Cu3Au-type Pt3Sn by PBEsol → heat of formation -0.4 eV/atom; vs expt.: formation enthalpy = -200.8 kJ/mol (298 K, direct calorimetry)
Be2NiMgAl2 [Pm, monoclinic], under 12 GPa pressure by PBE → density of states within about 0.4 eV of the Fermi energy 0.333 states/eV per atom
La2BiScO6 [P4/mmm, tetragonal] by PET-OMat-S (machine-learned potential) → lowest zone-center optical phonon frequency (negative if imaginary) -226.5 cm^-1
InAlAsBi [P3m1, trigonal], constrained to the InAlAsSb lattice by LDA → lowest zone-center optical phonon frequency (negative if imaginary) 13.39 cm^-1
LiCl [P6_3mc, hexagonal] by PBE0@PBE → calculated min. direct gap 7.959 eV; vs expt.: LiCl (NaCl structure, Fm-3m): band gap = 9.5 eV (approximate value)
TaMoSe2Te2 [P3m1, trigonal], ε_biax = +2.4% in the (0001) plane, all other strains zero by rev-vdW-DF2 → mean nearest-neighbor separation 2.661 Å, shortest Mo–X distance (X in the first shell) 2.592 Å, distance from Mo to its farthest first-shell neighbor 2.751 Å
Cr2BiBr2I [Pmm2, orthorhombic] by rev-vdW-DF2 (remark: doubtful: the k-mesh, or the interpolation on it, may be too coarse) → net magnetization 1.1 Bohr magnetons per atom
Zr4Se4TeS3, 2D form by r2SCAN (remark: doubtful) → electron affinity 5.2 eV
Ba3Ca3GaBiO2 [P-4m2] by SevenNet-0 (machine-learned potential) → cell volume per atom 28 Å^3/atom
stishovite (SiO2) [P42/mnm], at 5 GPa by PBE → bulk modulus B_0 295 GPa; vs expt.: SiO2 (stishovite, P42/mnm) at ambient pressure: bulk modulus = 300 GPa (isothermal)
In2TeSe, sheet, -1% biaxial strain in its plane by PBE → mean nearest-neighbor separation 2.770 Å, thickness d from the bottommost to the topmost atom 5.521 Å, shortest Te–X distance (X in the first shell) 2.840 Å, distance from Te to its farthest first-shell neighbor 2.840 Å
TiCoPtAl [Pmmm, orthorhombic], ε_biax = -0.8% in the (001) plane by PBE → density of states within about 0.2 eV of the Fermi energy 0.734 states/eV per atom, mean carrier speed at the Fermi energy 3.117 10⁵ m/s, spin polarisation of the electronic states near the Fermi level 25.31 %, largest atomic spin magnetic moment 0.888 μ_B, energy difference ΔE with respect to the unstrained lattice 1.988 meV per atom, mean in-plane stress σ_∥ (positive = tensile) -2.378 GPa
Zn5S4Se [I-4m2, tetragonal], ε_biax = -2.4% in the (001) plane by PET-OMat-S (machine-learned potential) → cell volume per atom 20 Å^3/atom
LaHfFe4Si4 [C2/m, monoclinic] by PBEsol → calculated band gap 0.0 eV
AgCuAl2 [P2/m, monoclinic] by PBE → polycrystalline transverse sound velocity 2.187 km/s, elastic Debye temperature θ_D 294.8 K
HgMnTe2 [P-4m2] by PBE (remark: not the ground state; doubtful) → density of states within about 0.2 eV of the Fermi energy 0.105 states/eV per atom, spin polarisation of the electronic states near the Fermi level 6.69 %